DFT results

r²SCAN run on ordered Ta₀.₇₅Nb₀.₂₅ (space group Cmcm) finished: average volume per atom = 18.1 A^3/atom
HSE06+D3(BJ) run on ordered WTaS₃.₅Se₀.₅ (space group P3m1) finished: formation enthalpy = -1.07 eV/atom
GGA-PBEsol run on Ac₄N₂O₃ (space group C2/m) finished: mean nearest-neighbour (NN) distance of oxygen for a coordination number of 5 = 2.705 angstrom
r²SCAN run on Pt₃CaP (space group I4mm) finished: c-axis resistivity scaling figure of merit (ρ_0λ) = 8.885 10⁻¹⁶ Ω m²
GGA-PBEsol run on AlGa₅InSb₇ (space group R3m) finished: c44 = 25.33 GPa, ν_H = 0.263, hardness (Vickers, empirical estimate) = 4.244 GPa, polycrystalline P-wave velocity = 4.021 km/s, polycrystalline transverse sound velocity = 2.280 km/s, elastic-constant Debye temperature T_D = 244.4 K
PBEsol+DMFT run on MoZrS₄ (space group Pm) finished: calculated VBM–CBM gap = 0.00 eV
TM run on Sc3IrIn2Al3 (space group P-62m) finished: electronic density of states near the Fermi level (within about 0.2 eV) = 0.383 states/eV per atom
r²SCAN run on ZnIn2Se4 (space group P-42m), +2% biaxial strain in the (001) plane finished: average volume per atom = 27.8 A^3/atom; vs experimental value: unstrained ZnIn2Se4 (I-4): volume = 26.60 Å³/atom (diffraction)
optB88-vdW run on Fe₂Y₂CSi₂ (space group C2/m), P = 1.5 GPa finished: electronic density of states near the Fermi level (within about 0.2 eV) = 0.472 states/eV per atom
GGA-PBEsol run on Pb₂Ba₂As₂O (space group I4/mmm) finished: electronic density of states near the Fermi level (within about 0.2 eV) = 0.156 states/eV per atom, shear modulus (VRH average) = 26.34 GPa, aggregate Young's modulus Y (VRH) = 66.83 GPa, c11 = 103.3 GPa, c12 = 27.09 GPa, c13 = 21.09 GPa
WC run on Ga₂Se₃ (space group I4₁md) finished: average volume per atom = 27.7 A^3/atom; vs experimental value: Ga2Se3 (Cc): volume = 24.56 Å³/atom (diffraction)
DFT-LDA run on Ni₄BaO₈ (space group R-3m) finished: net magnetic moment μ = 0.15 μ_B/atom
r²SCAN run on InSbO3 (space group R3m) (remark: doubtful) finished: m_h* (harmonic average over directions) = 1.928 mₑ
HSE run on ordered Mg₀.₅Zn₀.₅O (space group Pmmn), +1.5% (100) biaxial strain, out-of-plane dimension fixed finished: calculated lowest direct bandgap = 4.456 eV; vs experimental value: Mg0.5Zn0.5O (alloy, P63mc): band gap = 4.5 eV (film)
GGA-PBEsol run on AlInBeTe₂Se₂ (space group C2) finished: shear modulus (VRH average) = 22.36 GPa, aggregate Young's modulus Y (VRH) = 56.54 GPa, largest normal-mode wavenumber at the simulation cell's Brillouin-zone center = 479.5 1/cm, excess enthalpy over a mechanical mixture of I-4 BeInAlSe₄ and I-4 BeInAlTe₄ = 12.43 meV/atom, ν_H = 0.264, polycrystalline P-wave velocity = 3.736 km/s
LAK run on GaAl4N2As3 (space group I-4m2) finished: formation enthalpy = -0.56 eV/atom
BEEF-vdW run on CsAcSeTe (space group R3m) finished: m_h* (harmonic average over directions) = 0.607 mₑ
PET-OMat-S (machine-learned potential) run on ZnAu₅Ba (space group I-4m2) (remark: without LO-TO splitting) finished: highest Γ-point phonon frequency = 147 1/cm
r²SCAN run on ordered RbIBr₀.₅Cl₀.₅ (space group Cm) finished: average volume per atom = 43.8 A^3/atom
GGA-PBEsol run on V₂NAs (space group P6₃/mmc) finished: room-temperature resistivity = 35.8 uOhm cm
PET-OMat-S (machine-learned potential) run on InAuSb₂ (space group P4/mmm) finished: formation enthalpy = 0.10 eV/atom
MS2 run on GaLiCl₄ (space group I-4) (remark: doubtful: it includes the strain energy of another functional's geometry) finished: formation enthalpy = -1.48 eV/atom
HSE run on CdAgLaSb₂ (space group P3m1), P = 2 GPa finished: calculated lowest direct bandgap = 1.073 eV
GGA-PBEsol run on WHfSSe₃ (space group P3m1) (remark: doubtful: it includes the strain energy of another functional's geometry) finished: formation enthalpy = -0.89 eV/atom
r²SCAN run on zircon-type VDyO₄ finished: formation enthalpy = -3.25 eV/atom
GGA-PBEsol run on CoAuCu (space group P3m1), +3% biaxial strain in the (11-20) plane finished: electronic density of states near the Fermi level (within about 0.2 eV) = 0.976 states/eV per atom, avg. Fermi velocity v_F = 3.345 10⁵ m/s, spin polarization P close to the Fermi level = -68.35 %, largest single-site spin moment (m_max) = 1.772 μB, E_strain = 18.47 meV/atom, mean in-plane stress σ_∥ (positive = tensile) = 7.128 GPa
AM05 run on InAlSb2 (space group R3m) finished: calculated lowest direct bandgap = 0.297 eV
B1WC run on MoCs₂O₂S₂ (space group C2/c), -3.6% (001) biaxial strain finished: calculated lowest direct bandgap = 3.403 eV
r²SCAN run on Cs3SO4F (space group P-43m) finished: effective mass of electrons = 0.47 mₑ
RPA@r2SCAN run on ordered TiPtGe₀.₅Sn₀.₅ (space group R3m) finished: formation enthalpy = -0.87 eV/atom
HSE run on Sc2HfGa (space group P4/mmm) finished: c13 = 71.07 GPa, c33 = 106.3 GPa, c44 = 91.93 GPa, ν_H = 0.235, polycrystalline P-wave velocity = 4.825 km/s, polycrystalline transverse sound velocity = 2.838 km/s
DD-r2SCANH+SOC run on Ga₃Ca₃Ge₂SbO₁₄ (space group P321), keeping the Sr₃Ga₃Ge₂SbO₁₄ lattice finished: calculated lowest direct bandgap = 6.505 eV